{"compound": "MoVSn2Se8", "space_group": "P2/m", "method": "LDA", "volume [Å³/atom]": 22.3}
{"compound": "MgCdPI", "space_group": "P3m1", "system": "(0001)-plane biaxial strain: -1%", "method": "PET-OMAD-S+D3(BJ) (machine-learned potential)", "remark": "without LO-TO splitting", "top zone-centre optical mode [1/cm]": 398}
{"compound": "KTiPBr2", "space_group": "P-6m2", "system": "on the lattice of KHfPBr2", "method": "PBEsol", "C33 [GPa]": 58.80, "C44 [GPa]": 17.16, "polycrystalline Poisson's ratio ν (Hill average)": 0.354}
{"compound": "Ti3AlC2", "space_group": "P63/mmc", "method": "PBEsol", "DOS within ~0.4 eV of E_F [states/eV per atom]": 0.320}
{"compound": "molybdenum thallium telluride (Mo6TlTe8)", "space_group": "R-3", "method": "r2SCAN", "density [g/cm³]": 7.586, "average nearest-neighbour interatomic distance [angstrom]": 2.757, "lattice parameter a [angstrom]": 10.24, "lattice parameter c [angstrom]": 13.02, "mean first-shell distance at the Te site [angstrom]": 2.819}
{"compound": "silver nickel tin oxide (AgNiSnO4)", "space_group": "Imma", "method": "PBE+U", "lattice parameter a [angstrom]": 6.225, "b-axis length [angstrom]": 6.443, "lattice parameter c [angstrom]": 9.024}
{"compound": "lead tin titanium oxide (Pb3Sn2TiO9)", "space_group": "Pm", "method": "PW91", "effective mass of electrons [m_e]": 0.43}
{"compound": "cobalt hafnium zirconium silicide (Co6HfZr2Si6)", "space_group": "C2/m", "system": "+1.5% [100] uniaxial strain, lateral dimensions fixed", "method": "LDA", "DOS within ~0.4 eV of E_F [states/eV per atom]": 0.564, "E(ε) − E(0) [meV atom⁻¹]": 3.307, "σ (uniaxial, tension positive) [GPa]": 5.386}
{"compound": "AlSbO4", "space_group": "P3_121", "system": "(0001)-plane biaxial strain: +3%", "method": "HSE06@PBE", "theoretical band gap [eV]": 4.40}
{"compound": "SnSSe", "space_group": "P-3m1", "system": "-0.8% biaxial strain in the (0001) plane", "method": "GW (G0W0@PBEsol)", "theoretical band gap [eV]": 1.26, "observed": "SnSSe (alloy, P-3m1): band gap 1.59 eV (nanostructure, diffuse reflectance)"}
{"compound": "hafnium titanium selenide (Hf2TiSe6)", "space_group": "P-3m1", "method": "r2SCAN+D3(BJ)", "remark": "doubtful: it includes the strain energy of another functional's geometry", "E_form [eV/atom]": -1.44}
{"compound": "scandium indium nitride (ScInN2)", "space_group": "R-3m", "method": "MACE-MPA-0+D3(BJ) (machine-learned potential)", "remark": "without LO-TO splitting", "top zone-centre optical mode [1/cm]": 517}
{"compound": "rubidium potassium mercury oxide (RbKHgO2)", "space_group": "I4mm", "system": "-2.4% [001] uniaxial strain", "method": "PBE", "mean ε_trans [%]": 0.968}
{"compound": "hafnium titanium oxide (Hf2TiO6)", "space_group": "Immm", "method": "r2SCAN", "volume [Å³/atom]": 10.2}
{"compound": "gallium aluminum phosphide (GaAlP2)", "space_group": "P-4m2", "method": "PBE", "lattice parameter a [angstrom]": 3.896, "lattice parameter c [angstrom]": 5.499, "density [g/cm³]": 3.156, "average nearest-neighbour interatomic distance [angstrom]": 2.382, "smallest first-neighbour distance of phosphorus [angstrom]": 2.380, "maximum first-shell bond length around phosphorus [angstrom]": 2.388}
{"compound": "bismuth ruthenium scandium oxide (Bi2RuScO6)", "space_group": "R3", "method": "MACE-MPA-0 (machine-learned potential)", "G_H [GPa]": 40.67, "Young's modulus (Voigt–Reuss–Hill average) [GPa]": 106.9, "C11 [GPa]": 178.4, "C12 [GPa]": 106.8, "C13 [GPa]": 65.36, "C33 [GPa]": 99.10}